DFT results

At the GGA-PBEsol level, orthorhombic AlAs2Ga2P [Imm2] shows a formation energy of -0.38 eV/atom.
According to PET-OMat-S (machine-learned potential), monoclinic Ge2HfN4 [Cc] has a formation energy of -0.53 eV/atom.
According to revPBE, rhombohedral Co4GeSi3 [R3] has a formation energy of -0.42 eV/atom.
At the GGA-PBEsol level, monoclinic HfO4Si [P2] shows a formation energy of -3.08 eV/atom. As measured, HfO4Si (I41/amd) has a formation enthalpy of -2050 kJ/mol (powder, 298 K, drop solution calorimetry).
According to GGA-PBE, rock-salt AlAs [Fm-3m] has a formation energy of -0.21 eV/atom. In the lab, AlAs (F-43m) shows a formation enthalpy of -116.32 kJ/mol (298.15 K).
At the r2SCAN meta-GGA level, monoclinic C5Zr6 [C2/m] (remark: doubtful) shows a formation energy of -1.04 eV/atom.
At the DFT-LDA level, orthorhombic C4Hf2MoNb [Cmm2] shows a formation energy of -0.20 eV/atom.
According to GGA-PBEsol, trigonal Mn3Te4Zn [P-3m1] has a formation energy of -0.03 eV/atom.
At the r2SCAN meta-GGA level, rhombohedral Hf3N5Zr2 [R-3m] (remark: doubtful: it includes the strain energy of another functional's geometry) shows a formation energy of -1.99 eV/atom.
At the r2SCAN meta-GGA level, monoclinic AlGaN2 [Cm] (remark: doubtful: it includes the strain energy of another functional's geometry) shows a formation energy of -1.13 eV/atom.
At the GGA-PBEsol level, rhombohedral MgO8Re4 [R-3m] shows a formation energy of -1.44 eV/atom.
According to PW91, monoclinic GeNi4Si3 [Pm] has a formation energy of -0.40 eV/atom.
At the GGA-PBEsol level, tetragonal Fe2Ni9Pt [P4/mmm] shows a formation energy of -0.07 eV/atom.
At the GGA-PBE level, tetragonal N3W4 [I4/mmm] (remark: doubtful: it includes the strain energy of another functional's geometry) shows a formation energy of 0.09 eV/atom.
At the rSCAN level, cubic Ag2NiSn [F-43m] (remark: doubtful: it includes the strain energy of another functional's geometry) shows a formation energy of 0.11 eV/atom.
According to vdW-DF-C09, TiPtSe4 [P2/m] (remark: doubtful: it includes the strain energy of another functional's geometry) has a formation energy of -0.67 eV/atom.
At the PBE+U level, monoclinic Ca4Fe8MnO17 [C2] shows a formation energy of -2.18 eV/atom.
According to GGA-PBEsol, orthorhombic GeSiTi2 [Pmmm] has a formation energy of -0.57 eV/atom.
At the GGA-PBEsol level, YSc3AlInP6 [Pmm2] shows a formation energy of -0.98 eV/atom.
At the GGA-PBEsol level, Pb5STe4 [I4/mmm] (remark: doubtful: it includes the strain energy of another functional's geometry) shows a formation energy of -0.36 eV/atom.
At the GGA-PBE level, orthorhombic CoH6MgSn2 [Amm2] shows a formation energy of 0.26 eV/atom.
According to r2SCAN meta-GGA, rhombohedral GeSb2Se4 [R3m] (remark: doubtful: it includes the strain energy of another functional's geometry) has a formation energy of -0.21 eV/atom.
According to PET-MAD-S 1.6 (machine-learned potential), rhombohedral HfNSiTi [R3m] has a formation energy of -1.17 eV/atom.
According to SCAN, hexagonal Mn3Sn2Ti3 [P-6m2] (remark: doubtful: it includes the strain energy of another functional's geometry) has a formation energy of -0.21 eV/atom.